Simulation summary

antifluorite Na2Se
functional: DFT-PBEsol
polycrystalline shear modulus in the Voigt-Reuss-Hill approximation: 15.23 GPa
E_Hill: 38.00 GPa
C11: 45.75 GPa
C12: 14.83 GPa
C44: 15.07 GPa

wurtzite BeO, at 3 GPa
functional: PET-OMAD-S (machine-learned potential)
polycrystalline shear modulus in the Voigt-Reuss-Hill approximation: 146.9 GPa
E_Hill: 361.3 GPa
C11: 432.8 GPa
C12: 137.0 GPa
C13: 90.98 GPa
C33: 502.5 GPa
experimental value: BeO (P63mc) at ambient pressure: Young's modulus 400 GPa (ceramic, hot-pressed), C13 88.48 GPa (single crystal, 300 K); BeO (bromellite, P63mc) at ambient pressure: shear modulus 162 GPa (isotropic average), C11 470 GPa, C12 126.5 GPa (single crystal), C33 491.6 GPa (single crystal)

CuInTe2 [I-42d], at 1.5 GPa
functional: DFT-PBEsol
polycrystalline shear modulus in the Voigt-Reuss-Hill approximation: 20.74 GPa
E_Hill: 55.62 GPa
C11: 75.46 GPa
C12: 50.41 GPa
C13: 49.49 GPa
C33: 74.47 GPa
experimental value: CuInTe2 (chalcopyrite, I-42d) at ambient pressure: Young's modulus 64 GPa (ultrasound)

CuAu-ordered GaP0.5As0.5, +2.25% biaxial strain in the (001) plane
functional: DFT-PBEsol
polycrystalline shear modulus in the Voigt-Reuss-Hill approximation: 46.38 GPa
E_Hill: 113.7 GPa
C11: 135.1 GPa
C12: 22.78 GPa
C13: 50.09 GPa

cristobalite-type BAsO4
functional: PET-OMAD-S (machine-learned potential)
polycrystalline shear modulus in the Voigt-Reuss-Hill approximation: 43.98 GPa
E_Hill: 103.9 GPa
C11: 118.1 GPa
C12: -6.92 GPa
C13: 42.26 GPa
C33: 106.1 GPa

BAl2As3 [P3m1]
functional: PET-OMAD-S (machine-learned potential)
polycrystalline shear modulus in the Voigt-Reuss-Hill approximation: 43.33 GPa
E_Hill: 109.9 GPa
C11: 134.2 GPa
C12: 46.60 GPa
C13: 44.10 GPa
C33: 177.2 GPa

2H-SiC [P63mc], -0.8% biaxial strain in the (11-20) plane
functional: DFT-PBEsol
polycrystalline shear modulus in the Voigt-Reuss-Hill approximation: 186.5 GPa
E_Hill: 442.2 GPa
ΔE vs. the undeformed cell: 2.446 meV/atom
avg. in-plane stress (+ = tension): -4.519 GPa
Poisson's ratio (Voigt–Reuss–Hill average): 0.186
experimental value: unstrained SiC (6H, P63mc): Poisson's ratio 0.17; unstrained SiC (alpha, P63mc): shear modulus 186 GPa (293 K); unstrained SiC (α, P63mc): Young's modulus 414 GPa (ceramic)

antiperovskite K3IO
functional: DFT-PBEsol
polycrystalline shear modulus in the Voigt-Reuss-Hill approximation: 14.26 GPa
E_Hill: 34.93 GPa
C11: 44.13 GPa
C12: 9.63 GPa
C44: 12.56 GPa

NaCl-type RbBr
functional: DFT-PBE
polycrystalline shear modulus in the Voigt-Reuss-Hill approximation: 6.35 GPa
E_Hill: 16.16 GPa
C11: 27.08 GPa
C12: 4.29 GPa
C44: 4.20 GPa
experimental value: shear modulus 6.35 GPa (rock salt, single crystal, 300 K, Hill average of measured single-crystal constants, ultrasonic pulse), Young's modulus 16.71 GPa (NaCl structure, polycrystal, 298 K, Voigt-Reuss-Hill average of single-crystal constants, from single-crystal elastic constants), C11 31.63 GPa (NaCl type, single crystal, 298 K, adiabatic), C12 4.8 GPa (NaCl type, single crystal, 298 K), C44 3.82 GPa

cubic Mg2Si
functional: DFT-PBE
polycrystalline shear modulus in the Voigt-Reuss-Hill approximation: 45.62 GPa
E_Hill: 106.8 GPa
C11: 116.2 GPa
C12: 22.93 GPa
C44: 44.95 GPa
experimental value: shear modulus 47.6 GPa (Voigt average from measured stiffnesses), Young's modulus 120 GPa (antifluorite), C11 121 GPa, C12 22 GPa (single crystal, 298 K, adiabatic), C44 46.4 GPa (single crystal, 298 K, adiabatic)

bcc Ba
functional: PET-OMAD-S (machine-learned potential)
polycrystalline shear modulus in the Voigt-Reuss-Hill approximation: 5.26 GPa
E_Hill: 12.58 GPa
C11: 13.08 GPa
C12: 3.79 GPa
C44: 5.72 GPa
Poisson's ratio (Voigt–Reuss–Hill average): 0.196
experimental value: shear modulus 5 GPa, Young's modulus 12.7 GPa (bcc), C11 12.6 GPa (single crystal), C12 8 GPa (single crystal), C44 9.5 GPa (single crystal), Poisson's ratio 0.276 (bcc (A2))

CsCl-type ScIr
functional: PET-OMAD-S (machine-learned potential)
polycrystalline shear modulus in the Voigt-Reuss-Hill approximation: 64.03 GPa
E_Hill: 170.0 GPa
C11: 218.1 GPa
C12: 137.0 GPa
C44: 86.97 GPa
Poisson's ratio (Voigt–Reuss–Hill average): 0.327

AgInTe2 [I-42d]
functional: DFT-PBEsol
polycrystalline shear modulus in the Voigt-Reuss-Hill approximation: 14.45 GPa
E_Hill: 39.12 GPa
C11: 56.26 GPa
C12: 38.70 GPa
C13: 38.81 GPa
C33: 56.05 GPa

CsCl-type CoAl
functional: PET-OMAD-S (machine-learned potential)
polycrystalline shear modulus in the Voigt-Reuss-Hill approximation: 114.3 GPa
E_Hill: 283.0 GPa
C11: 287.0 GPa
C12: 126.5 GPa
C44: 144.9 GPa
Poisson's ratio (Voigt–Reuss–Hill average): 0.238
experimental value: Young's modulus 294 GPa (B2)

SrZn2As2 [P-3m1]
functional: PET-OMAD-S (machine-learned potential)
polycrystalline shear modulus in the Voigt-Reuss-Hill approximation: 34.77 GPa
E_Hill: 86.84 GPa
C11: 116.2 GPa
C12: 29.99 GPa
C13: 32.69 GPa
C33: 96.70 GPa

HfSiSe [P4/nmm]
functional: DFT-PBEsol
polycrystalline shear modulus in the Voigt-Reuss-Hill approximation: 84.95 GPa
E_Hill: 207.3 GPa
C11: 243.2 GPa
C12: 78.32 GPa
C13: 86.68 GPa
C33: 148.4 GPa